According to PBE0@PBE, the (100) surface of GeSiO4 [Pmn21] (4.2 Å film) has a calculated minimum vertical band gap of 2.787 eV.
At the DFT-PBEsol level, MgS [P6$_{3}$mc, no. 186] shows a calculated minimum vertical band gap of 3.209 eV.
Measurements on bulk Sb2SeTe2 (alloy, R-3m) find a band gap of 0.38 eV (4.2 K, infrared transmission). At the HSEsol level, an ultrathin sheet of Sb$_{2}$SeTe$_{2}$ [R3m, no. 160] (3-layer slab) shows a calculated minimum vertical band gap of 0.237 eV.
At the DFT (r2SCAN) level, the (010) surface of SnSiO4 [Pc] (16.0 Å film) shows a calculated minimum vertical band gap of 3.415 eV.
According to DFT (LDA), a sheet of ZrPtSe4 [P2/m] (3 layers) (remark: doubtful: the cells may differ in a second way, such as a distortion that only some of them made, so their differences needn't come from the stated change) has a calculated minimum vertical band gap of 0.553 eV.
Experimentally, bulk ZrTiO4 (alloy, Pbcn) has a band gap of 3.65 eV (diffuse reflectance at room temperature). At the DFT-PBE level, the (100) surface of ZrTiO4 [C2/m] (18.2 Å film) shows a calculated minimum vertical band gap of 3.354 eV.
According to PBE+D3(BJ), an ultrathin sheet of WSTe [R3m, no. 160] (1 monolayer) has a calculated minimum vertical band gap of 1.673 eV.
Experiment gives bulk CdSnAs2 (chalcopyrite, I-42d) a band gap of 0.26 eV (0 K). At the hybrid DFT (HSE06) level, chalcopyrite CdSnAs$_{2}$(110) [I$\bar{4}$2d, no. 122] (film thickness 4.3 Å) shows a calculated minimum vertical band gap of 1.775 eV.
According to DFT (r2SCAN), HfSiO4 [F-43m] has a calculated minimum vertical band gap of 5.319 eV.
At the PBE0@PBE level, Zn4S3Te [P3m1] shows a calculated minimum vertical band gap of 1.869 eV.
At the PBE0 level, Ca$_{2}$VN$_{3}$ [C2/c, no. 15] shows a calculated minimum vertical band gap of 3.623 eV.
According to DFT-PBE, MgHgZnTe$_{3}$(11$\bar{2}$0) [P3m1, no. 156] (film thickness 6.7 Å) has a calculated minimum vertical band gap of 1.814 eV.